First-principles data

HSE06 predicts that 2H-silicon has a calculated energy gap of 1.09 eV. Measurements on it find a band gap of 1.2 eV (4-layer polytype, optical transmission).

CAM-B3LYP gives AgI3 (R-3m) (at 3 GPa) a calculated energy gap of 3.09 eV.

HSE06 gives GaAlSTeSe (P1) (-1.5% biaxial strain in the (100) plane, other dimensions held) a calculated energy gap of 2.87 eV.

r2SCAN predicts that Y2Mn3FeSi4 (P-4m2, #115) (+3% shear strain between [001] and [110]) has a calculated energy gap of 0.00 eV.

LDA predicts that GaS (Pnnm) (started as Pnnm) has a calculated energy gap of 1.95 eV. In experiments on GaS (hexagonal, P63/mmc), the band gap is 2.59 eV (indirect).

r2SCAN predicts that Pt5Pd2Zn (I4/mmm) (+1.2% biaxial strain in the (100) plane) has a calculated energy gap of 0.00 eV.

DD-RSH-CAM gives indium tungstate (Pbcn, #60) (+3% biaxial strain in the (001) plane) a calculated energy gap of 8.43 eV.

optB88-vdW gives TaRhNi4 (F-43m, #216) (-2% biaxial strain in the (111) plane) a calculated energy gap of 0.00 eV.

AM05 gives Zr5Tl (P-62m, #189) a calculated energy gap of 0.00 eV.

HSEsol predicts that Ru3Co2 (I4/mmm, #139) (-1.2% uniaxial strain along [001]) has a calculated energy gap of 0.00 eV.

HISS gives C8H8N2O2 (C2/c, #15) (at 3 GPa) a calculated energy gap of 3.66 eV.

r2SCAN gives LaNiO2 (P4/mmm) (+1.6% uniaxial strain along [001]) a calculated energy gap of 0.00 eV.